Simulation summary

Within PBE, MnFePt6 (P4/mmm) is found to have a net magnetization of 1.10 Bohr magnetons per atom.
In the lab, CdSnO3 (Pnma) shows an optical gap of 3.0 eV (at an unstated temperature). Within PBE0@PBE, CdSnO3 (C2/m) is found to have a calculated minimum direct band gap of 2.957 eV.
When BaTiO3 (Pm-3m) is measured, the Young's modulus is 120 GPa (cubic, ceramic, above Tc), the C11 is 214 GPa (cubic), the C12 is 140 GPa (cubic) and the C44 is 119 GPa (cubic). When BaTiO3 (tetragonal, P4mm) is measured, the shear modulus is 67 GPa (polycrystal, 293 K, isotropic average from single-crystal data). Within r2SCAN, cubic BaTiO3 is found to have a Hill shear modulus of 118.9 GPa, a Hill-averaged Young's modulus of 292.5 GPa, an elastic tensor component C11 of 314.9 GPa, an elastic tensor component C12 of 113.8 GPa and an elastic tensor component C44 of 132.9 GPa.
Within PBEsol, SnS2 (I-42d) is found to have a lowest optical phonon frequency at Γ (imaginary shown as negative) of 63.43 1/cm.
Within MACE-MPA-0 (machine-learned potential), PbCaSn2O6 (P4/mmm) is found to have a ΔH_f of -1.87 eV per atom.
Ga2SeTe2 (R-3m) was studied in LDA, where its ΔH_f equals -0.24 eV per atom.
Within PBEsol, Rb2CdSeSO6 (R-3m) (R-3m order with 0% unlike pairs) is found to have a calculated energy band gap of 3.25 eV.
When FeS (hexagonal) is measured, the ordered moment is 4 μB (for Fe, neutron diffraction). Within PBEsol, FeS (Fm-3m) (remark: not the ground state) is found to have an elastic tensor component C44 of 11.69 GPa and a maximum local spin moment of 2.479 Bohr magnetons.
In experiments on Ge2N2O (Cmc21), the volume is 13.68 Å³/atom (diffraction). Within MACE-MPA-0 (machine-learned potential), Ge2N2O (Cmc21) is found to have an atomic volume of 14.2 Å³/atom.
FePI (Pmn21) (on the lattice of FeAsI) was studied in GW (G₀W₀@PBEsol), where its calculated minimum direct band gap equals 0.370 eV.
Experimentally, unstrained PtGe2 (Pnnm) has a band gap of 0 eV (metallic, no gap). Within PBEsol, PtGe2 (Pnnm) (+2% biaxial strain in the (001) plane, other dimensions held) is found to have a calculated energy band gap of 0.00 eV.
Li2Sr6SbAsO12 (R-3) (+0.8% biaxial strain in the (11-20) plane) was studied in r²SCAN+SOC (remark: doubtful), where its directional harmonic mean hole mass ⟨1/m_h*⟩⁻¹ equals 2.181 m_0.
Within PBE0@PBE, W3MoO12 (P4) (+1% uniaxial strain along [001]) is found to have a calculated minimum direct band gap of 3.016 eV.
Within LDA, luzonite-type In3GaAs4 (P-43m) (-4.5% uniaxial strain along [110]) is found to have a density ρ of 5.800 g cm⁻³, a mean NN distance of 2.495 Å, a shortest Ga–neighbor distance in the first coordination shell of 2.433 Å, a maximum first-shell bond length around gallium of 2.460 Å and a mean transverse normal strain of 1.248 %.
Within PBE, PtNiSi2 (Pmc21) (-1.5% uniaxial strain along [001]) is found to have a unit cell dimension a of 3.499 Å, a cell parameter along the b axis of 5.877 Å, a unit-cell parameter c of 5.327 Å, a density ρ of 9.399 g cm⁻³, a mean NN distance of 2.337 Å and a shortest Ni–neighbor distance in the first coordination shell of 2.318 Å.
Within PBE, AuSnTeSe (R3m) is found to have a calculated energy band gap of 0.00 eV.
Within PBEsol, A15 Cr3Ge is found to have an average DOS within approximately ±0.2 eV of the Fermi level of 0.744 states/eV per atom.
Si2CGe (R3m) (+1% uniaxial strain along [0001]) was studied in GFN1-xTB (tight binding), where its atomic volume equals 16.7 Å³/atom.
Within SevenNet-l3i5 (machine-learned potential), FeCoNi2B4 (Pm) is found to have a lowest optical phonon frequency at Γ (imaginary shown as negative) of 150.0 1/cm.
Ti3Co2NiSi3 (Amm2) (+3% uniaxial strain along [100]) was studied in PW91, where its calculated energy band gap equals 0.00 eV.
GeSi2O6 (C2) (+0.8% uniaxial strain along [100]) was studied in LDA, where its m_e* equals 0.59 m_0.
Hf2ZrS5Te (P3m1) was studied in LDA, where its average DOS within approximately ±0.2 eV of the Fermi level equals 0.165 states/eV per atom.
Within PBEsol, Ba2HfZrO6 (Fm-3m) (at 3 GPa) is found to have an atomic volume of 14.3 Å³/atom.
Within PBEsol, ScAlNb2O8 (C222) (+1.2% biaxial strain in the (010) plane) (remark: doubtful) is found to have a m_e* of 0.48 m_0.